Calculated properties

crystal, symmetry, case, method, result, observed
HfMn3Fe3Ge6, #3, -, PBEsol, minimum first-shell distance around Ge 2.447 Å; distance from germanium to the furthest atom in its first coordination sphere 2.726 Å, -
SrTiO3, P63/mmc, +1% uniaxial strain along [1-100], MACE-MPA-0+D3(BJ) (machine-learned potential), energy relative to the unstrained structure -0.292 meV per atom; stress along the uniaxial loading direction (positive for tension) 1.402 GPa, -
rhombohedral LaGaO3, #167, "(0001) biaxial strain, ε = -1.5%", MACE-MPA-0 (machine-learned potential), cell volume per atom 11.9 Å3/atom, unstrained LaGaO3 (R-3c): volume 11.91 Å³/atom (diffraction)
ZrGeSi2O8, C2, -, r2SCAN, mass density 2.956 g/cc; avg. NN distance r_NN 1.660 Å; cell length a 7.338 Å; b 7.295 Å; c lattice constant 7.306 Å; angle between the a and c axes of the conventional cell 91.02 °, -